{"compound": "Ni2Li3F10", "space_group": "P2", "method": "r2SCAN+U", "remark": "the magnetic order is undecided", "largest atomic moment [μB]": 0.65, "magnetisation [T]": 0.07, "size of the spin polarisation at Fermi level [%]": 100, "lead of parallel spins over the best other order [meV per magnetic atom]": 0.0}
{"compound": "Cd2AgPd3Mg2", "space_group": "P4/mmm", "method": "r²SCAN", "energy of formation [eV/atom]": -0.5}
{"compound": "HfCo2Si", "space_group": "P6_3/mmc", "method": "r2SCAN+rVV10", "energy of formation [eV/atom]": -0.5}
{"compound": "TlBS3", "space_group": "P2_1/c", "method": "r²SCAN", "density [g/cm³]": 4.69, "energy above competing phases [meV/atom]": 8, "cohesive energy [eV/atom]": 3.88}
{"compound": "MoAlB4", "space_group": "P6/mmm", "method": "r²SCAN", "net moment [μB/atom]": 0.0}
{"compound": "Ruddlesden–Popper Ta2SrK2O7", "method": "r2SCAN+rVV10", "net moment [μB/atom]": 0.0}
{"compound": "PbZrGeTe", "space_group": "P4/nmm", "method": "r²SCAN", "volume [Å³/atom]": 26}
{"compound": "Hg2SrBaO4", "space_group": "R-3m", "method": "an optimally tuned hybrid (PBE-based)", "tuned share of exact exchange at short range [%]": 24.1, "spread of the Wannier function that it's tuned on [Å²]": 1.63}
{"compound": "CaNiO3", "space_group": "Pnma", "method": "r²SCAN", "computed band gap [eV]": 1.6}
{"compound": "KBO4H4", "space_group": "I4_1/a", "method": "G0W0 from r2SCAN", "computed excess of the least direct gap over the band gap by G0W0, before the exciton [eV]": 0.24}
{"compound": "Pd2B", "space_group": "Pnma", "method": "r²SCAN", "volume [Å³/atom]": 13, "observed": "Pd2B (Pnnm): volume = 12.47 Å³/atom (diffraction)"}
{"compound": "MoB3P5", "space_group": "P3m1", "system": "compare: mixture", "method": "LDA", "computed band gap in LDA [eV]": 0.53}
{"compound": "LuAgRb2Cl6", "space_group": "Fm-3m", "method": "HSE06", "computed least direct gap [eV]": 5.59, "density [g/cm³]": 3.68, "energy above competing phases [meV/atom]": -2}
{"compound": "BiPdEr", "space_group": "F-43m", "method": "PBE", "remark": "4f moments left out", "net moment [μB/atom]": 0.0}
{"compound": "TaLaO4", "space_group": "P2/c", "method": "HSE06", "computed least direct gap [eV]": 5.84, "density [g/cm³]": 7.72, "energy above competing phases [meV/atom]": -53}
{"compound": "AlGaCdTe4", "space_group": "I-4", "method": "r2SCAN+rVV10", "volume [Å³/atom]": 32}
{"compound": "V2SrO6", "space_group": "Cmce", "method": "r2SCAN+rVV10", "bulk modulus [GPa]": 22}
{"compound": "LuFeCo", "space_group": "Imma", "method": "r²SCAN", "energy of formation [eV/atom]": -0.2}
{"compound": "EuB2O3F2", "space_group": "P31m", "method": "HSE06+D3", "largest atomic moment [μB]": 6.82, "magnetisation [T]": 1.04, "lead of parallel spins over the best other order [meV per magnetic atom]": 0.0}
{"compound": "WMn3B4", "space_group": "Cm", "method": "r²SCAN", "computed band gap [eV]": 0.0}
{"compound": "RbTaO3", "space_group": "Amm2", "method": "PBEsol", "net moment [μB/atom]": 0.0}
{"compound": "BaSiB2O6", "space_group": "Cc", "method": "r²SCAN", "computed band gap [eV]": 7.0}
{"compound": "Cu2LiAs2", "space_group": "I4/mmm", "system": "element: Li", "method": "PBEsol, harmonic", "lowest optical phonon at Γ (negative if imaginary) by PBEsol [cm⁻¹]": -17, "highest phonon at Γ without the LO shift by PBEsol [cm⁻¹]": 276, "lowest phonon among the waves that double the cell (negative if imaginary) by PBEsol [cm⁻¹]": -16, "most imaginary phonon (negative, or 0 if there is none) by PBEsol [cm⁻¹]": -17, "top of the phonon spectrum by PBEsol [cm⁻¹]": 279}
{"compound": "GaInRb2F6", "space_group": "Fm-3m", "method": "HSE06", "computed least direct gap [eV]": 4.74}